Within DFT (PBEsol), CaRuO3 (calcium ruthenium trioxide) [#140] (lattice parameters set to SrRuO3 values) is found to have a density of states within about 0.4 eV of the Fermi level of 0.600 states/eV per atom, a spin polarisation near the Fermi level of -25.13 % and a largest spin moment on one atom of 1.145 μB. Within LAK, TaVSe5 [#65] is found to have a density of states within about 0.4 eV of the Fermi level of 0.625 states/eV per atom. Cr2As [P4/nmm] (-2% biaxial strain in the (001) plane) was studied in DFT-LDA, where its density of states within about 0.4 eV of the Fermi level equals 0.941 states/eV per atom, its largest spin moment on one atom equals 0.830 μB, its energy relative to the unstrained cell equals 13.35 meV/atom and its mean in-plane stress, positive in tension equals -9.067 GPa. Experimentally, unstrained Cr2As (P4/nmm) has an ordered moment of 1.34 μB (for Cr, neutron diffraction). TiPtSi2 [#47] was studied in DFT (PBEsol), where its density of states within about 0.4 eV of the Fermi level equals 0.560 states/eV per atom. Within DFT (PBEsol), Hf2NbVO8 [#35] (uniaxial [100] strain of -1%) (remark: doubtful) is found to have a density of states within about 0.4 eV of the Fermi level of 0.313 states/eV per atom and a spin polarisation near the Fermi level of 94.74 %. NbRu2IrO8 [#44] (10 GPa) was studied in SCAN, where its density of states within about 0.4 eV of the Fermi level equals 0.438 states/eV per atom. RuIr2NbO8 [#35] was studied in DFT (r2SCAN), where its density of states within about 0.4 eV of the Fermi level equals 0.318 states/eV per atom, its spin polarisation near the Fermi level equals 2.64 % and its largest spin moment on one atom equals 0.773 μB. Within DFT (r2SCAN), Pt8GeSi7 [#6] (ε_biax = -1.5% in the (010) plane) is found to have a density of states within about 0.4 eV of the Fermi level of 0.227 states/eV per atom, an energy relative to the unstrained cell of 5.578 meV/atom and a mean in-plane stress, positive in tension of -3.558 GPa. Within DFT-LDA, TiTa2NbCo8 [#160] is found to have a density of states within about 0.4 eV of the Fermi level of 1.422 states/eV per atom and a largest spin moment on one atom of 0.008 μB. CrOsO6 [#127] was studied in DFT (PBEsol), where its density of states within about 0.4 eV of the Fermi level equals 0.459 states/eV per atom. Within DFT-LDA, VMo2N3 [#187] is found to have a density of states within about 0.4 eV of the Fermi level of 0.488 states/eV per atom. LuScAl4O8 [#12] (lattice parameters set to LuScFe4O8 values) was studied in DFT (PBEsol) (remark: doubtful), where its density of states within about 0.4 eV of the Fermi level equals 0.284 states/eV per atom. CaMn2P2 [#164] (ferromagnetic) was studied in DFT (PBEsol), where its density of states within about 0.4 eV of the Fermi level equals 0.724 states/eV per atom, its spin polarisation near the Fermi level equals -1.11 % and its largest spin moment on one atom equals 1.725 μB. MnFeCr4S8 [#216] was studied in DFT (PBE) (remark: not the ground state; doubtful: the average over energy may be far from the value at the Fermi level itself, and can even change the other way), where its density of states within about 0.4 eV of the Fermi level equals 0.420 states/eV per atom and its spin polarisation near the Fermi level equals -23.17 %. Sn3Si7C2 [#156] (2 GPa) was studied in DFT (PBEsol), where its density of states within about 0.4 eV of the Fermi level equals 0.225 states/eV per atom. Ti3Mo3C2N4 [P-3m1] (+1.2% shear strain between [11-20] and [1-100]) was studied in DFT (r2SCAN), where its density of states within about 0.4 eV of the Fermi level equals 0.429 states/eV per atom, its energy relative to the unstrained cell equals 0.752 meV/atom and its shear stress equals 2.018 GPa. Within DFT (PBE), WGe [#198] is found to have a density of states within about 0.4 eV of the Fermi level of 0.616 states/eV per atom and a highest zone-centre vibration of the computed cell of 287.8 cm⁻¹. Ge3Sb2Se3Te3 [#12] (+2.4% equibiaxial strain in (001), other strain components zero) was studied in DFT (PBEsol), where its density of states within about 0.4 eV of the Fermi level equals 0.298 states/eV per atom, its energy relative to the unstrained cell equals 11.64 meV/atom and its mean in-plane stress, positive in tension equals 2.837 GPa. ScCu6Al6 [#71] was studied in DFT (PBE), where its density of states within about 0.4 eV of the Fermi level equals 0.299 states/eV per atom. WMo7N8 [P2/m] (+1% uniaxial strain along [100]) was studied in DFT (r2SCAN), where its density of states within about 0.4 eV of the Fermi level equals 0.383 states/eV per atom. Within DFT (PBE), IrNi5Cu2Al8 [Cmmm] (-1.2% uniaxial strain along [100]) is found to have a density of states within about 0.4 eV of the Fermi level of 0.361 states/eV per atom. Al2B2N3As [#156] was studied in PBE+D3, where its density of states within about 0.4 eV of the Fermi level equals 0.097 states/eV per atom. Within PBE+D3(BJ), TiMoTe4 [#11] (+3% equibiaxial strain in (001), other strain components zero) is found to have a density of states within about 0.4 eV of the Fermi level of 0.480 states/eV per atom, an energy relative to the unstrained cell of 17.64 meV/atom and a mean in-plane stress, positive in tension of 3.749 GPa. Ge3Bi2Te6 [R3m] (+1.6% biaxial strain in the (0001) plane) was studied in DFT-LDA, where its density of states within about 0.4 eV of the Fermi level equals 0.196 states/eV per atom. Zr2W3Ti3Si8 [#25] (uniaxial [001] strain of +1%) was studied in DFT (PBE), where its density of states within about 0.4 eV of the Fermi level equals 0.578 states/eV per atom. Within DFT (PBEsol), Pb3ZrRu2O9 [#65] is found to have a density of states within about 0.4 eV of the Fermi level of 0.389 states/eV per atom, a spin polarisation near the Fermi level of -23.51 % and a largest spin moment on one atom of 1.210 μB. Nb2TiTaO8 [#8] (lattice parameters set to Nb2TiVO8 values) was studied in DFT (PBEsol), where its density of states within about 0.4 eV of the Fermi level equals 0.244 states/eV per atom. Ti3Ta2Al11 [#99] (uniaxial [100] strain of +2.4%) was studied in DFT (PBE), where its density of states within about 0.4 eV of the Fermi level equals 0.417 states/eV per atom. Within PBE+D3(BJ), Al2B4N3P3 [Cm] (-2% biaxial strain in the (001) plane) is found to have a density of states within about 0.4 eV of the Fermi level of 0.090 states/eV per atom, an energy relative to the unstrained cell of 8.160 meV/atom and a mean in-plane stress, positive in tension of -5.068 GPa. YTaFe4 [#187] (without spin polarization) was studied in DFT (r2SCAN), where its density of states within about 0.4 eV of the Fermi level equals 1.520 states/eV per atom. Within revPBE, VFe6Co5 [#65] (remark: doubtful) is found to have a density of states within about 0.4 eV of the Fermi level of 0.766 states/eV per atom, a spin polarisation near the Fermi level of -42.90 % and a largest spin moment on one atom of 2.828 μB. Mn3InC [#221] (magnetic moments reversed on every other (111) plane) was studied in DFT (PBEsol), where its density of states within about 0.4 eV of the Fermi level equals 0.897 states/eV per atom, its largest spin moment on one atom equals 1.624 μB and its energy relative to the ferromagnetic start equals 12.40 meV per Mn atom.